Calculated properties

Experimentally, GaPO4 (P3121) has a volume of 12.74 Å³/atom (293 K, diffraction). With PET-OMat-S (machine-learned potential), we obtain for gallium(III) phosphate (GaPO₄) [No. 82] a mean atomic volume of 16 Å³ per atom.
With PBE, we obtain for ordered ZnS₀.₅Se₀.₅ [No. 216] a mean atomic volume of 22 Å³ per atom.
Calculations on GST-124 (GeSb₂Te₄) [No. 166] (+1% biaxial strain in the (10-10) plane) with PBE yield a mean atomic volume of 31 Å³ per atom.
In experiments on SiC (R3m), the volume is 10.37 Å³/atom (24-layer polytype, diffraction). With MACE-MPA-0+D3(BJ) (machine-learned potential), we obtain for 24R-carborundum [No. 160] a mean atomic volume of 10 Å³ per atom.
With PET-OMat-S (machine-learned potential), we obtain for SnGe₂O₆ [No. 5] a mean atomic volume of 16 Å³ per atom.
Calculations on Na₃Ni₃MnO₈ (sodium nickel manganese oxide) [No. 166] with PBE+U yield a mean atomic volume of 11 Å³ per atom.
With r2SCAN, we obtain for perovskite-type ErRh₃C a mean atomic volume of 14 Å³ per atom.
With PBEsol, we obtain for Sc₃InAl₂N₆ (scandium indium aluminum nitride) [No. 156] a mean atomic volume of 10 Å³ per atom.